Computed values

Within r²SCAN with HSE06 band edges, B vacancy in Cd2B2O5 (space group P-1) (site 2i at 0.32 0.87 0.18) is found to have a number of unpaired electrons in the +2 charge state of 1, a number of unpaired electrons in the +1 charge state of 0.00, a number of unpaired electrons in the 0 charge state of 1, a number of unpaired electrons in the -1 charge state of 0.00, a number of unpaired electrons in the -2 charge state of 1 and a number of unpaired electrons in the -3 charge state of 0.00.
Experimentally, MgTe (F-43m) has a band gap of 3.5 eV (quoted in the Experimental column of Table 1) and a band gap of 3.4 eV (zincblende, direct, low temperature). zinc-blende MgTe was studied in r²SCAN+rVV10, where its calculated Eg^dir equals 3.10 eV and its calculated band gap in the presence of spin-orbit coupling equals 2.84 eV.
Hf on Ge's site next to Y on Ge's site in alpha-quartz GeO2 (space group P3121) was studied in DFT-HSE06 (remark: the host may rearrange around Hf_Ge–Y_Ge(+2)), where its M_tot (q = +2) equals 3 μ_B.
Within DFT-r2SCAN, a randomly substituted solid solution of La2MgRh0.25Ti0.75O6 (space group P21/c) is found to have an energy of mixing of 0.7 meV atom⁻¹, a symmetric Margules parameter W of 0.036 eV per shared site, a net spin magnetic moment per atom of 0.02 μ_B/atom, a density ρ of 6.24 g/cc and a relative excess volume V^E/V_Vegard of 0.0 %.